Simulation summary

DD-r²SCANH with spin-orbit coupling predicts that MgGa2O4 (space group P21/c) has a computed band gap of 6.20 eV. r²SCAN+rVV10 predicts that RaInAlSe4 (space group P4/nbm) has a shear modulus of 14 GPa and a Young's modulus of 37 GPa. In the lab, NbO(PO4) (P4/n) shows a volume of 11.97 Å³/atom (diffraction). r2SCAN gives tetragonal niobium oxide phosphate a volume of 12.1 Å³/atom. r2SCAN predicts that ScIr7 (space group Fm-3m) has a formation energy of -0.39 eV/atom. r2SCAN gives a neutral sulfur vacancy (VS) in orthorhombic perovskite barium zirconium trisulfide a change of the net moment by a vacancy of 0.00 μB. r2SCAN gives RbMnO2 (space group P-1) a formation energy of -1.97 eV/atom. r2SCAN predicts that Cu2RhO5 (space group C2/c) has a largest atomic moment of 0.80 μB, a magnetisation of 0.00 T and a lead of parallel spins over the best other order of -50 meV per magnetic atom. r2SCAN gives YMg16Al12 (space group I-43m) a shear modulus of 24 GPa and a Young's modulus of 64 GPa. r²SCAN+rVV10 predicts that the (100) surface of NaTlO (space group C2/m) has a semilocal electron affinity of 3.19 eV and a semilocal ionisation energy of 4.21 eV. r2SCAN predicts that TbZn3P3 (space group P63/mmc) has a volume of 19.4 Å³/atom. RPBE predicts that the (001) surface plane of Cs2Zn3GeSb4 (space group Ibam) (slab: large) (remark: relaxed again to a volume 10% larger than its try's) has an adsorption energy of O by RPBE of 0.592 eV. r2SCAN gives the (211) surface plane of LaIn3 (space group Pm-3m) a work function of 3.58 eV. r²SCAN+rVV10 gives SrNi2Sb2 (space group I4/mmm) (NM calculation) a volume of 20.9 Å³/atom. r²SCAN+rVV10 predicts that the (100) surface plane of Pb2PtO4 (space group Pbam) has a surface energy of 0.57 J/m2. r2SCAN gives SrCu2O4 (space group P4/mnc) a shear modulus of 29 GPa and a Young's modulus of 76 GPa. r²SCAN+rVV10 gives UZrN2 (space group R-3m) a density of 11.20 g/cm³, an energy above competing phases of -26 meV/atom, a cohesive energy of 7.24 eV/atom and a states at Fermi level of 0.38 per eV per atom. r2SCAN predicts that antiperovskite La3InO has a shear modulus of 40 GPa and a Young's modulus of 100 GPa. r2SCAN gives Ho2Co2SnC (space group Immm) (remark: 4f moments left out) a magnetic moment of 0.00 μB/atom. When In4Te3 (Pnnm) is measured, the band gap is 0.46 eV. HSE06 gives tetraindium tritelluride (space group Pnnm) a computed least direct gap of 0.48 eV. HSE06 predicts that AlI3Cl6 (space group C2/c) has a computed least direct gap of 2.65 eV. r²SCAN+U predicts that BaNd2CoO5 (space group Immm) has a shear modulus of 58 GPa and a Young's modulus of 152 GPa. the study of a defect (r²SCAN, against HSE06's band edges) predicts that interstitial Co in TiSn7O16 (space group Immm) has a defect's formation energy in mid-gap, under the growth that favours it of -0.18 eV and an interstitial's formation energy in mid-gap, from its element of -0.18 eV. r2SCAN gives the (10-11) surface of Li7In2 (space group P-3m1) a surface energy of 0.62 J/m2. HSE06 gives Sc16Ge15MoO56 (space group R-3m) a computed band gap of 2.11 eV. r2SCAN gives the (110) surface of BaTa2O6 (space group Pbam) a surface energy of 1.03 J/m2. HSE06 gives Mg4V2O9 (space group P-3c1) a computed least direct gap of 3.56 eV. r²SCAN+DMFT at 600 K with a fixed double counting predicts that platinum manganese (space group P4/mmm) (double counting: fixed, kelvin: 600) has a magnetic ions' share of the states at the poorer edge of the gap by DMFT, taken as 0 if there is no gap or a wide band sets it of 0.00 %. r2SCAN predicts that the (-111) surface plane of CaRuO4 (space group P-1) has a surface energy of 0.57 J/m2. r2SCAN gives Hf2Rh5In (space group Pbam) a density of 12.97 g/cm³, an energy above competing phases of -34 meV/atom, a cohesive energy of 6.15 eV/atom and a states at Fermi level of 0.57 per eV per atom. r2SCAN gives SrGaP (space group Pnma) a shear modulus of 34 GPa and a Young's modulus of 83 GPa. r2SCAN predicts that the (121) surface plane of LaNi2Al5 (space group Immm) (NM calculation) has a work function of 4.11 eV. HSE06+D3 gives HgSb4Te7 (space group P-3m1) a density of 7.38 g/cm³ and an energy above competing phases of 16 meV/atom.